DFT results

## BaInAl2Ge in Imm2
DFT (PBEsol) results
formation energy: -0.31 eV per atom

## cubic Li2CuP in F-43m
RPA@r2SCAN results
formation energy: -0.57 eV per atom

## orthorhombic CoNi3V2Si6 in Fmm2
AM05 results
formation energy: -0.47 eV per atom

## alpha-quartz GeO2 in P3121
DFT (LDA) results
remark: doubtful: it includes the strain energy of another functional's geometry
formation energy: -1.84 eV per atom
experimental value: formation enthalpy -550 kJ/mol (298 K, thermochemical tables)

## monoclinic Ca6STeSe4 in C2/m
AM05 results
remark: doubtful: it includes the strain energy of another functional's geometry
formation energy: -1.93 eV per atom

## rhombohedral CoCN2 (cobalt cyanamide) in R-3m
r2SCAN+rVV10 results
formation energy: 0.17 eV per atom

## hexagonal TiRuPt in P6_3/mmc
DFT (PBEsol) results
formation energy: -0.63 eV per atom

## ScHf3Zr in Cm
DFT (r2SCAN) results
formation energy: 0.08 eV per atom

## Ru4AlGe3 in Im-3m
DFT (PBEsol) results
formation energy: -0.41 eV per atom

## tetragonal Fe4Al3GaGe4 in I4mm
PET-OMat-S (machine-learned potential) results
formation energy: -0.21 eV per atom

## RbK3Na2As2 in P3m1
TPSS results
remark: doubtful: it includes the strain energy of another functional's geometry
formation energy: -0.39 eV per atom

## Sc2TeSeH2 in P-6m2
MS2 results
remark: doubtful: it includes the strain energy of another functional's geometry
formation energy: -1.21 eV per atom